{"compound": "C4H5N3Se5", "space_group": "P-1", "method": "r2SCAN+D3(BJ)", "remark": "without LO-TO splitting", "highest optical phonon frequency at Γ [cm-1]": 3481}
{"compound": "rock-salt indium phosphide", "system": "+0.8% strain applied along the [110] axis", "method": "HSE", "density of states within about 0.2 eV of the Fermi energy [states/eV per atom]": 0.419, "mean carrier speed at the Fermi energy [10⁵ m/s]": 8.177, "energy relative to the unstrained structure [meV atom⁻¹]": 0.253, "σ_uniaxial (tensile > 0) [GPa]": 0.699}
{"compound": "MoReS₂Te₂", "space_group": "No. 44", "system": "+1.6% (001) biaxial strain", "method": "rSCAN", "density of states within about 0.4 eV of the Fermi energy [states/eV per atom]": 0.422}
{"compound": "Sb₄GaN₄As", "space_group": "No. 119", "method": "r²SCAN", "remark": "doubtful", "density of states within about 0.2 eV of the Fermi energy [states/eV per atom]": 0.340}
{"compound": "La₂NiCuGe₄", "space_group": "No. 38", "method": "GGA-PBEsol", "E_f [eV per atom]": -0.76}
{"compound": "W₆PtRh", "space_group": "No. 123", "system": "+1% strain applied along the [001] axis", "method": "MS0", "density of states within about 0.2 eV of the Fermi energy [states/eV per atom]": 0.845}
{"compound": "TaNb₂Ni₂Al₇", "space_group": "No. 8", "method": "r²SCAN", "cell volume per atom [Å^3/atom]": 15.0}
{"compound": "C₁₂H₁₆CdN₂O₈", "space_group": "No. 12", "system": "4.5 GPa", "method": "r2SCAN+D3(BJ)", "lattice parameter a [Å]": 13.44, "lattice constant b [Å]": 6.185, "c [Å]": 8.416, "density [g/cc]": 2.260, "mean NN distance [Å]": 1.135, "min. C–1NN distance [Å]": 1.076}
{"compound": "CaAuAs", "space_group": "No. 187", "method": "GGA-PBEsol", "density [g/cc]": 7.776, "mean NN distance [Å]": 2.748, "lattice parameter a [Å]": 4.340, "c [Å]": 4.084, "average distance from the Au site to its 3 nearest neighbors [Å]": 2.506}
{"compound": "titanium digermanide", "space_group": "No. 139", "expt.": "TiGe2 (Fddd): band gap 0 eV (metallic, no gap)", "method": "SCAN+rVV10", "calculated VBM–CBM gap [eV]": 0.00}
{"compound": "V₂Al", "space_group": "No. 63", "method": "HSE", "calculated VBM–CBM gap [eV]": 0.00}
{"compound": "Co4Au", "space_group": "I4/m", "system": "spins ferromagnetic", "method": "r²SCAN", "cell volume per atom [Å^3/atom]": 12.2}
{"compound": "C₂₀H₈Cl₄N₂", "space_group": "No. 14", "system": "3 GPa", "expt.": "C20H8Cl4N2 (P21/c) at ambient pressure: volume 11.88 Å³/atom (150 K, diffraction)", "method": "rVV10", "cell volume per atom [Å^3/atom]": 10.2}
{"compound": "ordered Mg₀.₂₅Cd₀.₂₅Hg₀.₅Te", "space_group": "No. 121", "method": "MGGAC", "m_h* (harmonic average over directions) [mₑ]": 0.284}
{"compound": "RhCo₃Ni₂", "space_group": "No. 38", "method": "GGA-PBEsol", "net magnetic moment μ [μB/atom]": 1.18}
{"compound": "Sr₂ZrSnO₆", "space_group": "No. 14", "method": "HSE", "calculated VBM–CBM gap [eV]": 5.90}